At the r2SCAN+rVV10 level, P4O7S (P1) shows a volume per atom of 14.9 Å³/atom.
At the r2SCAN+rVV10 level, Zn2TeI2 (I-4m2, no. 119) shows a volume per atom of 33.0 Å³/atom.
According to r2SCAN meta-GGA, FeCrTi2 (Fm-3m, no. 225) has a volume per atom of 13.8 Å³/atom.
According to r2SCAN meta-GGA, Na2SiP2 (Ibam, no. 72) has a volume per atom of 21.8 Å³/atom.
According to r2SCAN meta-GGA, IrLi3Si (R3m, no. 160) has a volume per atom of 13.3 Å³/atom.
In the lab, YI3 (R-3) shows a volume of 42.23 Å³/atom (293 K, diffraction). At the r2SCAN+D4 level, YI3 (R-3) shows a volume per atom of 43.5 Å³/atom.
At the r2SCAN+rVV10 level, La3Si3F2 (Amm2, no. 38) shows a volume per atom of 20.7 Å³/atom.
According to r2SCAN meta-GGA, Sc2Mg3Ge3O12 (Ia-3d, no. 230) has a volume per atom of 11.2 Å³/atom.
At the HSE06 hybrid DFT level, Tl2GeF6 (P-3m1, no. 164) shows a volume per atom of 17.1 Å³/atom.
According to r2SCAN+D4, HgPtO2 (C2/m) has a volume per atom of 14.8 Å³/atom.
At the r2SCAN meta-GGA level, HfNb3GaC3 (P3m1) shows a volume per atom of 13.1 Å³/atom.
According to r2SCAN meta-GGA, ThCo2H6 (P6/mmm) has a volume per atom of 7.9 Å³/atom.
According to r2SCAN+rVV10, PbSr2Se3 (P4/mmm, no. 123) has a volume per atom of 30.0 Å³/atom.
According to r2SCAN+rVV10, Pt2In3 (P-3m1) has a volume per atom of 19.9 Å³/atom.
At the r2SCAN meta-GGA level, MnWP (Pnma, no. 62) shows a volume per atom of 12.6 Å³/atom.
At the HSE06 hybrid DFT level, CsAl2OF5 (I41md) shows a volume per atom of 13.1 Å³/atom.